DFT results

formula & space group & case & functional & remark & result & lab value \\
\hline
Cs2RuF2I3Br & Fmm2 & - & HSE & - & maximum spin magnetic moment on a single atom 1.735 μ_B & - \\
LiCuAg$_{2}$ZrSe$_{4}$ & No. 111 & - & DFT-LDA & doubtful: it includes the strain energy of another functional's geometry & heat of formation -0.66 eV atom⁻¹ & - \\
ZrTi3V8N4 & I4mm & - & PET-OMat-S (machine-learned potential) & - & bulk modulus 195 GPa & - \\
Cu-Ga compound Cu$_{3}$Ga & No. 59 & - & r²SCAN & - & length of lattice vector a 4.203 Å; lattice constant b 5.158 Å; cell parameter along the c axis 4.483 Å; mass density 8.897 g/cm^3; ⟨d$_{NN}$⟩ 2.573 Å; average nearest-neighbor distance around Ga (CN = 12) 2.581 Å & - \\
face-centered cubic cobalt metal & - & - & r2SCAN+rVV10 & - & DOS near E$_{F}$ (about ±0.4 eV) 0.729 states/eV per atom; spin polarization near the Fermi level -65.48 %; maximum spin magnetic moment on a single atom 1.922 μ_B & Co (cubic close-packed (fcc), nanocrystalline, Fm-3m): ordered moment 1.8 μB (film, 21.6 nm, for Co, 300 K, SQUID magnetometry) \\
beryllium mercury zinc telluride BeHgZnTe$_{3}$ & No. 44 & - & MS1 & - & direction-averaged hole mass m$_{h}$ (harmonic mean) 0.191 mₑ & - \\
Rh-Ni compound RhNi$_{4}$ & No. 87 & (100) facet, thickness t = 8.4 Å & HSE & doubtful: the cells may be in different spin or electronic states, so their differences needn't come from the stated change & DOS near E$_{F}$ (about ±0.2 eV) 0.267 states/eV per atom; spin polarization near the Fermi level -21.25 %; maximum spin magnetic moment on a single atom 1.139 μ_B & - \\
La2Pt3PdSn2 & P3m1 & (11-20) surface, 9.2 Å film & GGA-PBEsol & - & surface energy 1.15 J/m2 & - \\